Simulation summary

r²SCAN+D4 run on monoclinic AgCuSb2Se4 (P2_1/m, monoclinic) finished: modulus of rigidity = 16 GPa, Young modulus = 42 GPa
r2SCAN run on trigonal As2O6Pb (P-31m, trigonal) finished: theoretical density = 6.57 g cm⁻³, decomposition energy ΔEd (compound minus competing phases) = -67 meV atom⁻¹, atomization energy per atom = 4.24 eV/atom [lab value: density 6.42 g/cm³ (288 K)]
r²SCAN+rVV10 run on orthorhombic BCu3S3 (100) surface (Pnma, orthorhombic) finished: specific surface energy = 0.6 J/m2
r2SCAN run on monoclinic CoTe4Ti2 (P2/c, monoclinic) finished: largest atom-resolved magnetic moment = 1.84 μB, saturation magnetization = 0.07 T, modulus of the electron spin polarization P(EF) = 87 %, ferromagnetic stabilization energy relative to the lowest competing magnetic order = -11 meV per magnetic atom
r²SCAN+rVV10 run on InSb2Se3S3 (Cm) finished: modulus of rigidity = 15 GPa, Young modulus = 40 GPa
r2SCAN run on monoclinic Lu5O18PbY6 (Pm, monoclinic) finished: total magnetic moment per atom = 0.0 μ_B/atom
r²SCAN+U ΔSCF, scaled to measurement run on triclinic CaLa5N21OSi12 (P1, triclinic) finished: estimated position of the lowest-energy 4f–5d absorption of trivalent cerium = 2.74 eV
r2SCAN run on rhombohedral cuprous chromite (R-3m, rhombohedral) finished: B0 = 173 GPa [lab value: bulk modulus 156 GPa (3-layer polytype, powder, synchrotron XRD in diamond anvil cell)]
r2SCAN run on RbAgZrTe2S (P21/m), (100) surface finished: specific surface energy = 0.3 J/m2
the study of doping limits (r²SCAN+rVV10, against HSE06's band edges) run on monoclinic Al2LiMgSbTe3 (Cm, monoclinic) finished: p-type pinning level E_pin − E_VBM = 0.87 eV, n-type doping limit below the CBM = 0.46 eV, minimum of the electron and hole doping limits = 0.46 eV
r2SCAN run on hexagonal HfRe4Y (11-20) surface (P6_3mc, hexagonal) finished: specific surface energy = 2.7 J/m2
HSE06 run on Be3TeSe2 (Cc) finished: calculated lowest direct bandgap = 3.20 eV